Simulation summary

Compound & Symmetry & System & Theory & Atomic volume [Å3/atom] & measured \\
\hline
Y4Hf3 & I4/mmm & - & PET-OMat-S (machine-learned potential) & 27.5 & - \\
B6 La1 & Pm-3m & - & rVV10 & 10.3 & volume 10.26 Å³/atom (diffraction) \\
Cu1 Gd1 Mg2 & I4/mmm & - & HSE12s & 21.6 & - \\
Al3 Co2 Fe3 & R3m & at 9 GPa & MACE-MPA-0 (machine-learned potential) & 11.3 & - \\
B1 Pt6 Sc2 & Fm-3m & - & MACE-MPA-0 (machine-learned potential) & 15.4 & - \\
NaGaS2 & I-42d & - & hybrid DFT (HSE06) & 23.1 & - \\
Pb3SnTi2O9 & P4/mmm & at 1.5 GPa & CHGNet 0.3.0 (machine-learned potential) & 13.0 & - \\
Al1 Au4 Ga1 La2 Zn2 & C222 & - & HSEsol & 20.6 & - \\
Ir1 Mo1 Ru5 W1 & C2 & - & DFT (r2SCAN) & 14.1 & - \\
Sc4Sb2BiP & P-3m1 & - & DFT (PBEsol) & 23.3 & - \\
Hf1 Sb1 V1 & I4/mmm & ε$_{biax}$ = +0.5% in the (110) plane & hybrid DFT (HSE06) & 19.1 & - \\
Ni1 Sb2 W1 & P6$_{3}$/mmc & - & DFT (PBEsol) & 18.4 & - \\